PBEsol gives Zn3InAlS6 (R3, No. 146) a cell volume per atom of 21.0 A^3/atom.

In the lab, CaPtGe (Pnma) shows a volume of 19.59 Å³/atom (diffraction). r2SCAN gives CaPtGe (P63/mmc) a cell volume per atom of 21.3 A^3/atom.

SCAN+rVV10 predicts that Zr3Ru (Immm, No. 71) has a cell volume per atom of 19.8 A^3/atom.

BLYP predicts that TaWSi2C4 (P3m1) has a cell volume per atom of 12.5 A^3/atom.